DFT results

Compound  Space group  System  Functional  Remark  Calculated VBM–CBM gap [eV]  expt.
trigonal GaBP$_2$  P3m1, No. 156  uniaxial strain ∥ [1$\bar{1}$00]: -1%  WC  -  0.18  -
tetragonal TaIrCoAl  P4mm, No. 99  -  DFT-HSE06  -  0.00  -
orthorhombic ordered Cs$_{0.5}$Rb$_{0.5}$Br$_{0.75}$I$_{0.25}$  Cmmm, No. 65  -  evGW0@r2SCAN  -  6.63  -
B2 PdCu  -  -1.5% (111) biaxial strain, out-of-plane dimension fixed  DFT-r2SCAN  -  0.00  unstrained PdCu (Pm-3m): band gap 0 eV (metallic, no gap)
monoclinic CdSnO$_3$  P2$_1$/m, No. 11  uniaxial strain ∥ [010]: -1.5%  r2SCAN+D3(BJ)  -  1.42  unstrained CdSnO3 (perovskite): band gap 3.0 eV
orthorhombic Sr$_3$SSe$_2$  Immm, No. 71  -  DFT-PBEsol  doubtful: two programs disagree under PBEsol  2.08  -
InAlP2  R3m  +2% biaxial strain in the (11-20) plane  DFT-HSE06  -  1.83  Al0.5In0.5P (alloy, F-43m): smallest direct gap 2.61 eV (film, 6e+17 carriers per cm³, p-type cladding layer in laser structure, photoreflectance)
tetragonal LiRbS  P4$_2$/mmc, No. 131  -  DSH  -  3.63  -
monoclinic Y$_2$SSe$_2$  C2/m, No. 12  -  DFT-HSE06  -  2.20  -
BiSAt  P21/m  -  BEEF-vdW  -  1.49  -
rhombohedral ordered Mg$_{0.8}$Zn$_{0.2}$O  R$\bar{3}$m, No. 166  (0001) biaxial strain, ε = +1.6%  r2SCANh  -  5.01  -
tetragonal PbO  I4/m, No. 87  under +3.6% shear between [100] and [001]  HISS  doubtful: the k-points may have missed a band edge, or a crossing of bands  2.41  unstrained PbO (litharge (α, tetragonal), P4/nmm): band gap 1.9 eV